DFT results

| Crystal | Space group | System | Theory | Remark | Result | experiment |
|---|---|---|---|---|---|---|
| IrPdCuGa | F-43m | at 10 GPa | r2SCAN | - | a-axis length 5.910 Å; ρ_calc 13.89 g/cm³; average nearest-neighbor distance ⟨d_NN⟩ 2.559 Å; shortest Ga nearest-neighbour distance 2.559 Å; distance from Ga to its farthest first-shell neighbor 2.559 Å; volumetric change -4.121 % | - |
| O4WY | Cmmm | -2% biaxial strain parallel to (001) | r2SCAN | - | a-axis length 6.664 Å; unit-cell parameter b 6.802 Å; c 3.350 Å; ρ_calc 7.365 g/cm³; average nearest-neighbor distance ⟨d_NN⟩ 1.988 Å; shortest O nearest-neighbour distance 1.872 Å | - |
| Ru3V2Zn | P4/mmm | under uniaxial strain of -2.4% in the [001] direction | r2SCAN | - | a-axis length 3.012 Å; c 8.747 Å; ρ_calc 9.845 g/cm³; average nearest-neighbor distance ⟨d_NN⟩ 2.540 Å; shortest Zn nearest-neighbour distance 2.624 Å; distance from Zn to its farthest first-shell neighbor 3.012 Å | - |
| 211 MAX phase AlCTi2 | - | - | r2SCAN | - | a-axis length 3.055 Å; c 13.71 Å; ρ_calc 4.037 g/cm³; average nearest-neighbor distance ⟨d_NN⟩ 2.299 Å | a = 3.058, c = 13.649 Å (polycrystal), density = 4.1 g/cm³ (211 MAX phase) |
| AlGa2P2Sb | Cm | -2% biaxial strain parallel to (100) | r2SCAN | - | a-axis length 13.39 Å; unit-cell parameter b 3.938 Å; c 5.572 Å; ρ_calc 4.348 g/cm³; average nearest-neighbor distance ⟨d_NN⟩ 2.393 Å; shortest Sb nearest-neighbour distance 2.559 Å | - |
| Ag8Ni | I4/mmm | - | r2SCAN | doubtful: the k-mesh, or the interpolation on it, may be too coarse | a-axis length 8.612 Å; c 4.000 Å | - |
| Cl6PdS2 | P-1 | at 1 GPa | HSE06+D3 | - | a-axis length 4.372 Å; unit-cell parameter b 6.615 Å; c 8.068 Å; ρ_calc 2.856 g/cm³; average nearest-neighbor distance ⟨d_NN⟩ 2.093 Å; shortest Cl nearest-neighbour distance 1.990 Å | - |
| BrCs3H2 | P-3m1 | - | r2SCAN | - | a-axis length 4.742 Å; c 11.68 Å; ρ_calc 3.509 g/cm³; average nearest-neighbor distance ⟨d_NN⟩ 3.311 Å; mean Br–neighbor distance (6 nearest neighbors) 3.586 Å | - |
| AsO5Ta | P4/n | - | r2SCAN | - | a-axis length 6.610 Å; c 3.968 Å; ρ_calc 6.433 g/cm³ | - |
| Ga2Al5P7 | Imm2 | - | HSE06 | - | a-axis length 3.872 Å; unit-cell parameter b 27.09 Å; c 5.472 Å; ρ_calc 2.842 g/cm³; average nearest-neighbor distance ⟨d_NN⟩ 2.369 Å; mean Al–neighbor distance (4 nearest neighbors) 2.370 Å | - |
| AsGaInSb | P3m1 | -0.75% biaxial strain parallel to (11-20) | r2SCAN | - | a-axis length 4.309 Å; c 21.10 Å; ρ_calc 5.561 g/cm³; average nearest-neighbor distance ⟨d_NN⟩ 2.592 Å; shortest As nearest-neighbour distance 2.448 Å; distance from As to its farthest first-shell neighbor 2.645 Å | - |
| α′-Ga2S3 | Cc | - | HSE06 | - | a-axis length 11.34 Å; unit-cell parameter b 6.498 Å; c 7.075 Å; ρ_calc 3.509 g/cm³; lattice angle β of the conventional cell 121.2 °; distance from Ga to its farthest first-shell neighbor 2.338 Å | a = 11.127, b = 6.412, c = 7.038 Å (monoclinic alpha'-Ga2S3, 300 K, powder XRD, on the paper's own axes), density = 3.6 g/cm³ |
| AlAs3Ga3N | Pm | +0.5% biaxial strain parallel to (001) | r2SCAN | - | a-axis length 6.241 Å; unit-cell parameter b 3.768 Å; c 6.573 Å; ρ_calc 5.103 g/cm³; average nearest-neighbor distance ⟨d_NN⟩ 2.210 Å; shortest As nearest-neighbour distance 2.362 Å | - |
| Br3OW | C2/m | - | r2SCAN+rVV10 | - | a-axis length 13.10 Å; unit-cell parameter b 3.759 Å; c 11.32 Å; ρ_calc 5.896 g/cm³; average nearest-neighbor distance ⟨d_NN⟩ 2.245 Å; lattice angle β of the conventional cell 117.2 ° | Br3OW (phase not stated): density = 5.87 g/cm³ |
| AsP3Si2Zn2 | C2 | - | r2SCAN | - | a-axis length 11.87 Å; unit-cell parameter b 5.424 Å; c 5.442 Å; ρ_calc 3.774 g/cm³; average nearest-neighbor distance ⟨d_NN⟩ 2.294 Å; lattice angle β of the conventional cell 117.0 ° | - |
| MoN2 | P-6m2 | at 2.5 GPa | r2SCAN | - | a-axis length 2.901 Å; c 3.876 Å; ρ_calc 7.288 g/cm³; average nearest-neighbor distance ⟨d_NN⟩ 1.623 Å; shortest N nearest-neighbour distance 1.392 Å; distance from N to its farthest first-shell neighbor 1.392 Å | - |
| BiO3Sb | Pna21 | - | r2SCAN | - | a-axis length 5.542 Å; unit-cell parameter b 12.66 Å; c 5.056 Å; ρ_calc 7.093 g/cm³; average nearest-neighbor distance ⟨d_NN⟩ 2.017 Å; mean Bi–neighbor distance (5 nearest neighbors) 2.294 Å | - |
| LaNiO4 | P-1 | - | PBEsol | - | a-axis length 3.905 Å; unit-cell parameter b 3.941 Å; c 5.828 Å; ρ_calc 5.668 g/cm³; average nearest-neighbor distance ⟨d_NN⟩ 1.776 Å; shortest La nearest-neighbour distance 2.415 Å | - |
| Ag2HgSe3SiTe | Cm | -0.75% biaxial strain parallel to (001) | r2SCAN | - | a-axis length 8.469 Å; unit-cell parameter b 8.311 Å; c 7.392 Å; ρ_calc 6.219 g/cm³; average nearest-neighbor distance ⟨d_NN⟩ 2.460 Å; shortest Se nearest-neighbour distance 2.282 Å | - |
| A15 Mo3Al | Pm-3n | - | PBEsol | - | a-axis length 4.920 Å; ρ_calc 8.780 g/cm³; average nearest-neighbor distance ⟨d_NN⟩ 2.533 Å | a = 4.95 Å (A15), density = 8.2 g/cm³ |
| AlIn2N4Sc | Cmmm | at 4.5 GPa | HSE06 | - | a-axis length 6.288 Å; unit-cell parameter b 8.878 Å; c 3.159 Å; ρ_calc 6.734 g/cm³; average nearest-neighbor distance ⟨d_NN⟩ 2.170 Å; shortest N nearest-neighbour distance 2.091 Å | - |
| γ-TeO2 | P212121 | -1.2% uniaxial strain along [100] | r2SCAN | - | a-axis length 4.380 Å; unit-cell parameter b 4.885 Å; c 8.806 Å; ρ_calc 5.626 g/cm³; average nearest-neighbor distance ⟨d_NN⟩ 1.875 Å; shortest Te nearest-neighbour distance 1.859 Å | TeO2 (P212121): a = 4.351, b = 4.898, c = 8.576 Å (diffraction, on the paper's own axes); unstrained TeO2 (paratellurite, P41212): density = 5.99 g/cm³ (298 K) |
| CoFe7N2 | I4/mmm | - | r2SCAN | doubtful: two programs disagree under PBEsol | a-axis length 5.404 Å | - |
| Cu4K4S3Se | Imm2 | +2.4% biaxial strain parallel to (010) | HSE06 | - | a-axis length 4.150 Å; unit-cell parameter b 18.86 Å; c 7.197 Å; ρ_calc 3.455 g/cm³; average nearest-neighbor distance ⟨d_NN⟩ 2.692 Å; shortest Cu nearest-neighbour distance 2.307 Å | - |